{"formula": "GeC", "sg": "R-3m", "case": "+1.2% biaxial strain in the (0001) plane", "xc": "DFT-PBEsol", "lattice strain Δd/d_0 of the (0001) planes [%]": -0.202}
{"formula": "B2 YAg", "xc": "DFT (LDA)", "average volume per atom [Å³ per atom]": 22, "experiment": "volume = 23.70 Å³/atom (diffraction)"}